trigonal Ga2AlN3 (P3m1) by r2SCAN+D3(BJ) -> CBM effective mass 0.22 mₑ
trigonal CuBiS2 (P3m1), P = 6 GPa by DFT (LDA) -> N(E) within ~0.2 eV of EF 0.534 states/eV per atom, mean carrier speed at the Fermi energy 4.505 10⁵ m/s
rhombohedral ordered Sc0.75In0.25N (R-3m) by DFT-PBE (remark: doubtful: it includes the strain energy of another functional's geometry) -> E_form -1.54 eV atom⁻¹
trigonal BaZrS3 (P3m1) by DFT-PBEsol -> mass density 4.356 g/cm3, average distance from each atom to its closest neighbor 2.659 Å, cell length a 4.471 Å, lattice parameter c 7.151 Å, average nearest-neighbor distance at the 7-coordinate Zr site 2.699 Å
BaSn3O4 (Cm) by rev-vdW-DF2 (remark: doubtful) -> hole effective mass (harmonic mean over directions) 1.286 mₑ
MnNiP2S6, sheet, -1% uniaxial strain along a shortest lattice vector by DFT-PBE -> maximum spin magnetic moment on a single atom 4.288 μ_B, energy relative to the unstrained structure 0.689 meV/atom, 2D uniaxial stress σ (positive in tension) -0.679 N/m
HfPtSi4 (Amm2) by RPBE -> N(E) within ~0.2 eV of EF 0.472 states/eV per atom
orthorhombic YSc2InN4 (Cccm) by DFT-PBE -> hole effective mass (harmonic mean over directions) 0.369 mₑ
hexagonal NbSiC2 (P6_3mc) by PET-OMat-S (machine-learned potential) -> elastic stiffness c44 50.92 GPa
monoclinic ordered WS1.25Se0.75 (Cm), Cm atomic arrangement with 45% mixed pairs by PBE+D3(BJ) -> E_form -0.80 eV atom⁻¹
Pd by revPBE -> N(E) within ~0.2 eV of EF 2.273 states/eV per atom, mean carrier speed at the Fermi energy 2.685 10⁵ m/s, Hill-averaged shear modulus GH 39.63 GPa, E_VRH 109.5 GPa, elastic stiffness c11 181.7 GPa, elastic stiffness c12 139.5 GPa; vs observed: shear modulus = 44.1 GPa (polycrystal, 293 K), Young's modulus = 123 GPa (polycrystal, 293 K), C11 = 227.1 GPa (cubic, single crystal), C12 = 176 GPa (cubic, single crystal, 298 K, adiabatic)
monoclinic PtPd2NiSi4 (Pm) by DFT-r2SCAN -> N(E) within ~0.2 eV of EF 0.254 states/eV per atom
tetragonal Mn3Co3Pt2 (P4mm), under uniaxial strain of -2.4% in the [110] direction by DFT (LDA) (remark: not the ground state) -> N(E) within ~0.2 eV of EF 1.323 states/eV per atom, spin polarization around the Fermi energy -19.82 %, maximum spin magnetic moment on a single atom 3.314 μ_B
orthorhombic K3TaNb2O9 (Amm2), biaxial ε∥ = +4.5%, (100) plane by DFT-PBEsol -> energy relative to the unstrained structure 27.33 meV/atom, average in-plane stress (tensile positive) 6.100 GPa
rhombohedral FePd4 (R-3m), same cell size and shape as FeCu4 by PBE+rVV10L -> N(E) within ~0.2 eV of EF 1.034 states/eV per atom, spin polarization around the Fermi energy -6.40 %, maximum spin magnetic moment on a single atom 2.700 μ_B
trigonal PtAl2 (P-3m1) by revPBE -> E_form -0.53 eV atom⁻¹; vs observed: PtAl2 (Fm-3m): formation enthalpy = -252 kJ/mol (quoted from the de Boer and Pretorius compilations)
tetragonal CoNi2Ge6 (I4/mmm), same cell size and shape as CoNi2Si6 by MS2 -> N(E) within ~0.2 eV of EF 0.188 states/eV per atom
rhombohedral Hf2Zr2TiN5 (R-3m), biaxial ε∥ = -0.5%, (0001) plane by DFT-PBEsol -> cell length a 3.144 Å, lattice parameter c 38.82 Å, mass density 9.853 g/cm3, average distance from each atom to its closest neighbor 2.214 Å, d_min(N–first shell) 2.174 Å, longest N bond length in the first coordination shell 2.289 Å
double perovskite Ba2MgWO6, biaxial ε∥ = +0.8%, (001) plane by DFT-PBEsol -> mean atomic volume 13.3 Å³/atom; vs observed: unstrained Ba2MgWO6 (Fm-3m): volume = 13.32 Å³/atom (diffraction)
orthorhombic ordered Hf0.25Zr0.75O2 (Pmm2), biaxial ε∥ = +3%, (010) plane by DFT-PBEsol -> mean atomic volume 11.5 Å³/atom
cubic KTaO3 (Pm-3m) by rVV10 -> mean atomic volume 13.0 Å³/atom; vs observed: volume = 12.69 Å³/atom (298 K, diffraction)
rhombohedral KLiTa2O6 (R32), P = 4.5 GPa by HSE06@PBE -> computed lowest direct bandgap 4.519 eV
alpha-NaOH by DFT (LDA) -> wavenumber of the lowest-lying optical phonon at the Brillouin zone centre (negative if imaginary) -509.8 1/cm
hexagonal LuYO3 (P6_3/mmc) by DFT-r2SCAN -> CBM effective mass 0.41 mₑ
monoclinic Pt3S2Se4 (C2/m) by PBE+D3(BJ) (remark: without LO-TO splitting) -> highest phonon wavenumber at q = 0 (without LO–TO splitting) 309 1/cm
SnO2, two-dimensional (2D) nanosheet by HSE06@PBE -> computed energy gap 4.39 eV
orthorhombic WCrO6 (Amm2) by rev-vdW-DF2 -> CBM effective mass 0.54 mₑ
rhombohedral SnCdSe2 (R3m), same cell size and shape as PbCdSe2 by DFT-PBEsol -> average distance from each atom to its closest neighbor 2.711 Å, average nearest-neighbor distance at the 4-coordinate Sn site 2.928 Å
stannite Cu2CdSnTe4 by DFT-PBEsol -> cell length a 6.188 Å, lattice parameter c 12.25 Å, mass density 6.147 g/cm3, average distance from each atom to its closest neighbor 2.615 Å, d_min(Cd–first shell) 2.805 Å, longest Cd bond length in the first coordination shell 2.805 Å; vs observed: a = 6.198, c = 12.256 Å (tetragonal), density = 6.1318 g/cm³ (tetragonal, calculated from lattice parameters, X-ray diffraction)
CsRbLi4Br6 (C2/m) by HSE06@PBE -> computed lowest direct bandgap 5.253 eV
orthorhombic Nd2Ni3SiGe4 (Ibam) by DFT-PBE -> mean atomic volume 17.1 Å³/atom
rhombohedral Ca2MgZn3O6 (R3), -3% biaxial strain in (0001), no Poisson relaxation by DFT-PBE -> CBM effective mass 0.27 mₑ